Computed values

Ba$_{2}$SbVO$_{6}$ [#225] was studied in DFT (PBEsol) (remark: doubtful), where its density of electronic states g(E) within roughly 0.4 eV on either side of the Fermi level equals 0.410 states/eV per atom and its spin polarization ratio near the Fermi energy equals 95.48 %.

the Si$_{2}$CGe (100) surface [#115] (12.2 Å film) was studied in PET-MAD-S 1.6 (machine-learned potential), where its surface energy per unit area equals 0.89 J m⁻².

Hf2ZrS4Se2 [C2/m] was studied in PBE+D3(BJ) (remark: without LO-TO splitting), where its highest optical phonon frequency at Γ equals 317 cm-1.

the ordered Zr$_{0.5}$Ti$_{0.5}$O$_{2}$ (100) surface [#31] (5.8 Å film) was studied in DFT (PBEsol), where its calculated bandgap energy equals 4.11 eV. As measured, bulk Zr0.5Ti0.5O2 (alloy, Pbcn) has a band gap of 3.65 eV (diffuse reflectance at room temperature).

Within r2SCAN+D3(BJ), a sheet of CaBiS2F is found to have a conduction band minimum below the vacuum level of 4.07 eV.

Within RPBE+D3, a neutral In-on-Al antisite (site 1 of 2) in InAl2GaS6 [R3] (30-atom cell, from the pure elements) (remark: doubtful: it includes the strain energy of another functional's geometry) is found to have a defect formation enthalpy ΔH$_{f}$ of 1.73 eV.

Within r2SCAN meta-GGA, KAgSiO3 [C2/c] is found to have an E$_{f}$ of -1.95 eV atom⁻¹.

KO$_{3}$Br [#160] was studied in DFT-LDA, where its mean atomic volume equals 15.2 Å³/atom. As measured, it has a volume of 16.95 Å³/atom (diffraction).